First-principles data

niobium monosulfide [P-6m2] (+1% biaxial strain in the (10-10) plane) was studied in PBEsol, where its mean atomic volume equals 15 Å^3/atom. Experiment gives unstrained NbS (P-6m2) a volume of 15.55 Å³/atom (diffraction). Within PET-MAD-S 1.6 (machine-learned potential), Cu2Ge3Se5 [R-3m] is found to have a formation energy of -0.1 eV/atom. Within r²SCAN+rVV10, PbSb2S4 [R-3m] is found to have a formation energy of -0.4 eV/atom. CaPbTl2Se2Br2 [R3m] was studied in r²SCAN+rVV10, where its unit-cell edge length a equals 4.286 Å, its unit cell dimension c equals 47.85 Å, its crystal density equals 6.371 g/cm^3 and its average nearest-neighbor distance equals 3.024 Å.